Computed values

Formula	Space group	Case	expt.	Functional	Result
La$_4$PtSe$_3$	Cmmm	-	-	r²SCAN	atomic volume 28.6 A^3/atom
Al4ZrGeS10	No. 38	-0.5% biaxial strain parallel to (100)	-	HSE	computed minimum direct band gap 1.590 eV
GdCoC2	Cc	-	-	HSE	atomic volume 12.2 A^3/atom
ZnSnSb2	I-42d	-	-	HISS	atomic volume 31.1 A^3/atom
Zr$_3$Ti$_2$Si$_3$	Cmcm	-0.5% biaxial strain in the (100) plane	-	r²SCAN	computed band gap E$_g$ 0.00 eV
Mg$_5$Zr$_4$	I4/mmm	-1% biaxial strain in the (110) plane	-	MACE-MPA-0 (machine-learned potential)	atomic volume 22.5 A^3/atom
cubic perovskite KNbO$_3$	-	+0.5% uniaxial strain along [001]	unstrained KNbO3 (P4mm): volume = 12.98 Å³/atom (diffraction)	r²SCAN	atomic volume 12.8 A^3/atom
Pd$_5$NiGe$_4$	Pm	-	-	SevenNet-l3i5 (machine-learned potential)	atomic volume 15.8 A^3/atom